Computed values

Crystal, Symmetry, System, expt., Functional, Remark, Result
Li2O, Fm-3m, +1% biaxial strain in the (111) plane, -, PBE+D3(BJ), -, "strain energy 0.964 meV/atom; average in-plane normal stress (+ tensile, − compressive) 1.994 GPa"
germanium monosulfide, -, nanosheet, -, DFT (PBE), doubtful: it relaxed to a cell whose proportions differ from the given one's by over 8%, calculated smallest direct gap 1.893 eV
trigonal ZnCdMgO3, P3m1, uniaxially strained by +0.75% along [1-100], -, DFT (PBE), -, lowest optical-branch frequency at the BZ center (negative for an imaginary mode) 93.56 cm⁻¹
half-Heusler titanium cobalt antimonide, F-43m, -, "highest zone-centre phonon 264 cm⁻¹ (half-Heusler, 300 K, Raman spectroscopy)", DFT (PBE), without LO-TO splitting, highest phonon wavenumber at q = 0 (without LO–TO splitting) 251 cm⁻¹
orthorhombic Ga2BiN3, Imm2, -, -, PBE+D3, -, lowest optical-branch frequency at the BZ center (negative for an imaginary mode) 74.40 cm⁻¹
orthorhombic ordered Zr0.75Ti0.25S2, Amm2, -, -, DFT (PBE), -, effective mass of electrons 0.21 m_e
trigonal GaAlCu2O4, P-3m1, -, -, r2SCAN meta-GGA, without LO-TO splitting, highest phonon wavenumber at q = 0 (without LO–TO splitting) 794 cm⁻¹
tetragonal Pd2BaP2, P4/mmm, external pressure of 0.5 GPa, "Pd2BaP2 (CeMg2Si2 type, P4/mmm) at ambient pressure: a = 4.256, c = 5.647 Å (powder)", DFT (PBE), -, a 4.292 Å; unit-cell edge length c 5.666 Å; density ρ 6.556 g/cm3; average distance from each atom to its closest neighbor 2.634 Å; distance from phosphorus to the closest atom in its first coordination shell 2.402 Å; maximum first-shell P–neighbour separation r_max 2.459 Å